DFT-PBEsol gives MgV2O4 [R3m] (remark: not the ground state; doubtful) an energy of formation of -2.41 eV/atom.
WC gives AsSeF [P63mc] a volume of 19.4 Å³/atom.
DFT (r2SCAN) predicts that CoRh2Se4 [C2/m] has an energy of formation of -0.43 eV/atom.
DFT-PBEsol predicts that ZnWSe4 [P2/c] has a shear modulus (Hill average) of 15.45 GPa, a Young's modulus (Hill average) of 42.64 GPa, a Poisson's ratio (Hill average) of 0.380, a longitudinal speed of sound in a polycrystal of 3.343 km/s, a transverse speed of sound in a polycrystal of 1.470 km/s and an elastic Debye temperature of 176.7 K.
In experiments on EuCu4P3 (P4/mmm), the volume is 15.31 Å³/atom (293 K, diffraction). DFT-PBEsol gives EuCu4P3 [P4/mmm] a volume of 14.4 Å³/atom.
DFT-PBEsol gives VRuCoIn [P4mm] a lowest optical phonon at the zone centre (negative if imaginary) of 120.8 cm⁻¹.
HSEsol+SOC gives SnHfMoS6 [P3m1] a density of states within about 0.2 eV of the Fermi level of 0.160 states/eV per atom.
HSE06+D3 gives C4H6O2 [P2_1/c] (at a pressure of 3 GPa) a longest distance from C to its first shell of neighbours of 1.495 Å and a change in volume of -14.52 %.
Experiment gives unstrained MnCo2Sn (Fm-3m) a saturation moment per atom of 1.235 μB (powder, 5 K, SQUID). DFT (r2SCAN) gives L21 MnCo2Sn (biaxially strained by +1.5% in the (111) plane, cell otherwise fixed) a net moment of 1.33 μB/atom.
DFT (r2SCAN) predicts that Mn2CoSi3 [Cmmm] (uniaxial strain ∥ [100]: +3%) has a volume of 13.6 Å³/atom.
DFT (r2SCAN) gives TiFe4Ir [F-43m] (+2.4% [001] uniaxial strain, lateral dimensions fixed) (remark: doubtful) a net moment of 1.71 μB/atom.
rev-vdW-DF2 gives Hf3Ti3S2Se10 [Cm] a density of states within about 0.4 eV of the Fermi level of 0.277 states/eV per atom.
hybrid DFT (HSE06) gives Ta3Co2Mo4 [P-3m1] a volume of 15.7 Å³/atom.
PBE0 predicts that Zr3GeO8 [I-42m] has a computed band gap of 6.54 eV.
DFT (LDA) predicts that Fe2Sn [P-3m1] has an energy of formation of 0.19 eV/atom.
MACE-MPA-0 (machine-learned potential) predicts that ordered Cd0.2Hg0.2Zn0.6Se [R3m] has a volume of 26.3 Å³/atom.
DFT-PBEsol predicts that CoRhAl6 [R3m] has a density of 4.560 g/cm³, a mean distance to the nearest neighbour of 2.637 Å, a lattice constant a of 2.794 Å, a lattice constant c of 52.30 Å and a mean distance from the Rh site to its 12 nearest neighbours of 2.671 Å.
DFT (LDA) predicts that MgNa2SnSe4 [I-4] has a hole mass (harmonic mean over directions) of 0.505 m_e.
DFT (r2SCAN) predicts that YPtAlGe [Cmcm] (-4.5% biaxial strain in the (001) plane) has a volume of 18.5 Å³/atom.
hybrid DFT (HSE06) gives Sc4BiSe3 [Pmmm] a bulk modulus of 82 GPa.
DFT (r2SCAN) gives NiSi2P3 [Cc] a density of 3.358 g/cm³, a mean distance to the nearest neighbour of 2.191 Å, a lattice constant a of 6.396 Å, a lattice constant b of 10.97 Å, a lattice constant c of 6.208 Å and a β of the conventional cell of 109.4 °.
PET-OMat-S (machine-learned potential) gives RuPtCoAl3 [P4mm] ((001) in-plane biaxial strain of +3%) a volume of 13.8 Å³/atom.
PET-MAD-S 1.6 (machine-learned potential) predicts that Al8Pb [I4/mmm] (remark: without LO-TO splitting) has a top optical phonon of 298 cm-1.
PET-OMAD-S (machine-learned potential) gives Y4Pt4GaSn [P4/mnc] a bulk modulus of 104 GPa.
DFT (r2SCAN) gives Ti3NbCu2 [P4/mmm] ((100) in-plane biaxial strain of +1.2%) a density of states within about 0.2 eV of the Fermi level of 1.417 states/eV per atom.
DFT (r2SCAN) predicts that U2W [I4/mmm] has a density of states within about 0.2 eV of the Fermi level of 2.111 states/eV per atom and a mean Fermi velocity of 2.352 10⁵ m/s.
PET-OMAD-S (machine-learned potential) predicts that KAuH2S2 [Pm] has a lowest optical phonon at the zone centre (negative if imaginary) of 23.43 cm⁻¹.
rev-vdW-DF2 predicts that ordered Ga0.625Al0.375Se0.625S0.375 [P3m1] (at a pressure of 1.5 GPa) has a mean electron mass of 0.48 m_e.
rev-vdW-DF2 predicts that Ba2SOCl2 [C2] has a lowest optical phonon at the zone centre (negative if imaginary) of -80.79 cm⁻¹.
DFT (r2SCAN) predicts that PbZnTe2 [P4/mmm] has an energy of formation of 0.02 eV/atom.
DFT-PBEsol gives Au3Cu4In2 [C2/m] a density of 12.93 g/cm³, a lattice constant b of 4.086 Å, a lattice constant c of 8.238 Å, a β of the conventional cell of 103.1 ° and a mean distance from the Cu site to its 12 nearest neighbours of 2.790 Å.
HSEsol predicts that C8H6N2O2S4 [P-1] (at a pressure of 1.5 GPa) has a mean electron mass of 0.84 m_e.